DFT results

Crystal, Symmetry, System, Theory, Remark, Formation energy [eV/atom], expt.
YScH6O6, P-6, -, PBEsol, -, -1.98, -
VTa2NbO8, Pmmm, -, LDA, doubtful: it includes the strain energy of another functional's geometry, -2.90, -
InGaSe2Te, R3m, -, LDA, -, -0.34, -
marcasite-type nickel diarsenide, -, -, r2SCAN, doubtful: it includes the strain energy of another functional's geometry, -0.29, -
Ca2Mg4SbBi3, Cm, -, LDA, -, -0.66, -
Sr2Cu3O4I2, I4/mmm, -, PW91, -, -1.50, -
Co3Al4, C2/m, -, PBEsol, -, -0.24, -
ordered Hf0.375Zr0.625N, P-6m2, ordered P-6m2 structure with 38% unlike-atom pairs, revTPSS, doubtful: it includes the strain energy of another functional's geometry, -1.83, -
Co3PtSi4, R3, -, PBEsol, -, -0.62, -
HfZrSe2Te2, -, atomically thin sheet, WC, doubtful: it includes the strain energy of another functional's geometry, -1.06, -
51R-silicon carbide, -, -, r2SCAN+D4, -, -0.37, "SiC (3C, F-43m): formation enthalpy = -62.7 kJ/mol, or -0.325 eV/atom (298 K)"
La2PbHfO6, R-3, -, SevenNet-l3i5 (machine-learned potential), -, -2.94, -
LiAsO3, R-3c, -, PBEsol, -, -1.39, -
YAlO3 (yttrium orthoaluminate), R32, -, r2SCAN, doubtful: it includes the strain energy of another functional's geometry, -3.43, "YAlO3 (perovskite, Pnma): formation enthalpy = -1813.4 kJ/mol, or -3.7589 eV/atom (298 K)"
PtCuAl, P3m1, -, r2SCAN, doubtful: it includes the strain energy of another functional's geometry, -0.37, -
beta-quartz silica, -, -, LDA, doubtful: it includes the strain energy of another functional's geometry, -3.01, "SiO2 (P3221): formation enthalpy = -910.6 kJ/mol, or -3.146 eV/atom (298.15 K, CODATA key value)"
NdFe2Al10, Cmcm, -, PBE, -, -0.35, -
Mo3CrS4Se4, P3m1, -, r2SCAN+rVV10, doubtful: it includes the strain energy of another functional's geometry, -0.80, -
InGa3Sb4, Pmm2, -, PBE, -, -0.15, -
ordered Ta0.25Nb0.75P, Imm2, -, r2SCAN, doubtful, -1.07, -
LuTaO4 (lutetium tantalate), P-4m2, -, revPBE, doubtful: it includes the strain energy of another functional's geometry, -2.77, -
Hf2GeSiO8, I-4, -, SevenNet-0 (machine-learned potential), -, -2.89, -
TaWN2, Pmm2, ordered Pmm2 structure with 33% unlike-atom pairs, PBEsol, -, -0.85, -
HfGeO4 (hafnium germanate), P2/c, -, PBE, -, -2.49, -